| Formula | Symmetry | measured | Theory | Remark | Heat of formation [eV per atom] |
|---|---|---|---|---|---|
| trigonal Si3H | P-3m1 | - | DFT-LDA | doubtful: it includes the strain energy of another functional's geometry | 0.02 |
| orthorhombic PtSi | Pnma | formation enthalpy = -120 kJ/mol, or -0.62 eV/atom (298.15 K) | GGA-PBEsol | - | -0.73 |
| orthorhombic HfSn2GeO8 | Pmmm | - | GGA-PBEsol | - | -2.19 |
| MnPSe3 | C2/m | - | rVV10 | not the ground state | -0.19 |